DFT results

ordered Zr0.5Ti0.5Se2 (P2/m), free-standing 2D crystal, 2 layers by LDA (VWN) -> computed band gap 0.0 eV
ordered In0.5Ga0.5Se (R3m) by TPSS -> electron effective mass 0.09 m_e
scandium tantalate (ScTaO4) (C2/m) by r2SCAN -> formation energy -3.5 eV/atom
cupric oxide (CuO) (P63mc) by LDA -> density of states within about 0.4 eV of the Fermi level 0.997 states/eV per atom
rock-salt LuS (Fm-3m), (110) surface, 11.3 Å film by PET-OMAD-S (machine-learned potential) -> surface energy 0.7 J/m2
ScIn2Al3Mg3O12 (Cm) by LAK (remark: doubtful) -> hole mass (harmonic mean over directions) 2.423 m_e
TaInPI (P3m1), free-standing 2D crystal, 2 layers by rev-vdW-DF2 -> mean distance to the nearest neighbour 2.618 Å, height between the outermost atoms 15.95 Å, mean spacing of the layers 9.841 Å
Ir-Co-Al compound Ir5CoAl6 (Cmmm) by PET-OMat-S (machine-learned potential) -> formation energy -0.9 eV/atom
zinc-blende aluminum phosphide (F-43m) by PBE -> volume 21 Å³/atom
zinc-blende GaP (F-43m) by GFN1-xTB (tight binding) -> shear modulus (Hill average) 37.07 GPa, Young's modulus (Hill average) 94.37 GPa, elastic constant C11 104.3 GPa, elastic constant C12 51.75 GPa, elastic constant C44 46.69 GPa, Poisson's ratio (Hill average) 0.273 [measured: shear modulus 58 GPa (zincblende, isotropic polycrystal average), Young's modulus 140 GPa, C11 141.2 GPa (zincblende, single crystal, 300 K, n-type, 1-8e16 cm-3), C12 62.03 GPa, C44 70.47 GPa (single crystal, 300 K), Poisson's ratio 0.307 (zincblende)]
titanium nickel silicide (TiNiSi2) (Pmn21), (100) surface plane, 3.8 Å film by r2SCAN -> work function 4.6 eV
ordered InCl0.5Br0.5 (Amm2) by rev-vdW-DF2 -> computed smallest direct gap 1.399 eV
ordered Si2.5Ge0.5N4 (I-4) by PBEsol -> computed band gap 3.6 eV
ordered Ta0.75Nb0.25S2, free-standing 2D crystal by SevenNet-l3i5 (machine-learned potential) -> mean in-plane Young's modulus of the sheet 74.55 N/m
NaGaSSe (P3m1) by MACE-MPA-0 (machine-learned potential) -> volume 20 Å³/atom
CaFe2P2, (101) film, about 7 Å thick, with Sb for the outermost P by PBE -> work function 4.6 eV
Ti2C (Fd-3m) by rSCAN -> density of states within about 0.4 eV of the Fermi level 0.506 states/eV per atom
Sc2GaN3 (I4/mmm) by PBEsol -> lattice constant a 3.121 Å, lattice constant c 13.14 Å, density 5.233 g/cm³, mean distance to the nearest neighbour 2.151 Å, shortest distance between two atoms 2.146 Å
LaYRu6B4 (P6/mmm) by PBEsol -> density of states within about 0.4 eV of the Fermi level 0.718 states/eV per atom
TiSiGe (F222) by PBEsol -> density of states within about 0.2 eV of the Fermi level 0.364 states/eV per atom
(100)-oriented InAl2PAs2 surface (Imm2), 6.1 Å film by HSE06@PBE -> ionization potential 5.7 eV
ordered Ba0.5Ca0.5Mo0.5W0.5O4 (I-4) by PBE (remark: doubtful) -> hole mass (harmonic mean over directions) 2.555 m_e
(0001)-oriented dhcp cobalt surface, 13.9 Å film by LDA -> density of states within about 0.2 eV of the Fermi level 0.929 states/eV per atom, spin polarisation near the Fermi level -55.43 %, largest spin moment on one atom 1.664 μB
(0001)-oriented rh-indium(III) oxide surface, 7.3 Å film by PBE+D3(BJ) -> ionization potential 6.4 eV [measured: In2O3 (Ia-3): ionisation energy 8.15 eV]
(11-20)-oriented InGaNAs surface (P3m1), 7.4 Å film by PBE -> ionization potential 4.7 eV
(110)-oriented body-centered cubic tantalum surface, 7.0 Å film by MS2 (remark: doubtful: it includes the strain energy of another functional's geometry) -> surface energy 2.7 J/m2 [measured: Ta (Im-3m): mean surface energy 2.5 J/m² (solid at melting point)]
Bi3Sb3Se3TeS5, sheet by PET-OMat-S (machine-learned potential) (remark: doubtful: the cell and its end members may not have kept one structure) -> energy of mixing from BiSbSeTe2 and BiSbSeS2 as such sheets -3.628 meV/atom
cadmium telluride (CdTe), (110) surface plane, 11.3 Å film by r2SCAN -> ionization potential 5.5 eV [measured: ionisation energy 5.78 eV ((110) face)]
tantalum niobium oxide (TaNbO5) (P21/m), (010) surface plane, 7.7 Å film by PBEsol -> mean distance to the nearest neighbour 1.863 Å, distance between the film's outermost nuclei 6.237 Å, shortest distance between two atoms 1.823 Å
(11-20)-oriented ordered Ga0.6Al0.4Sb surface (R3m), 6.6 Å film by PBE -> mean distance to the nearest neighbour 2.689 Å, distance between the film's outermost nuclei 4.930 Å, shortest distance between two atoms 2.675 Å
CuScAsCl (R3m), free-standing 2D crystal, 3 layers by PBE+D3(BJ) -> mean distance to the nearest neighbour 2.460 Å, height between the outermost atoms 17.94 Å, mean spacing of the layers 6.984 Å
ordered MgGeAs1.5P0.5 (C2) by LAK (remark: doubtful: it includes the strain energy of another functional's geometry) -> energy of mixing from MgGeP2 and MgGeAs2 in the I-42d structure 3.573 meV/atom